RbKFe2O4 [F-43m] / r2SCAN meta-GGA / average volume per atom 18.6 A^3/atom
BeCoSiO$_4$ [I$\bar{4}$] / r2SCAN+U / average volume per atom 10.3 A^3/atom
EuMn$_2$Si$_2$ [I4/mmm] / r2SCAN meta-GGA / average volume per atom 17.9 A^3/atom
Rb$_4$CdBr$_6$ [R$\bar{3}$c] / r2SCAN+rVV10 / average volume per atom 35.5 A^3/atom [expt.: volume 36.26 Å³/atom (diffraction)]
Lu3ScO6 [R3] / r2SCAN meta-GGA / average volume per atom 13.1 A^3/atom
CuMnO2 [C2/m] / r2SCAN meta-GGA / average volume per atom 11.3 A^3/atom [expt.: volume 11.38 Å³/atom (diffraction)]
Rb$_2$Mn$_3$Te$_4$ [P4$_2$/mcm] / r2SCAN+rVV10 / average volume per atom 32.6 A^3/atom
VReB$_3$ [Cmcm] / DFT (PBE) / average volume per atom 8.8 A^3/atom
V$_2$WO$_8$ [C2] / r2SCAN meta-GGA / average volume per atom 12.5 A^3/atom
orthorhombic As$_2$O$_5$ / r2SCAN meta-GGA / average volume per atom 12.2 A^3/atom [expt.: volume 12.07 Å³/atom (diffraction)]
Mn$_3$Rh [Immm] / r2SCAN meta-GGA / average volume per atom 14.0 A^3/atom
Si$_2$SeS$_3$ [P222$_1$] / r2SCANh / average volume per atom 23.3 A^3/atom
Pb$_5$CuF$_{12}$ [Cmm2] / r2SCAN meta-GGA / average volume per atom 17.2 A^3/atom
NaBrF$_2$ [R$\bar{3}$m] / DFT (PBE) / average volume per atom 19.4 A^3/atom
CsSnAs [P6$_3$mc] / optB86b-vdW / average volume per atom 35.5 A^3/atom
KNaTe [Pnma] / DFT (PBE) / average volume per atom 34.8 A^3/atom [expt.: volume 33.78 Å³/atom (diffraction)]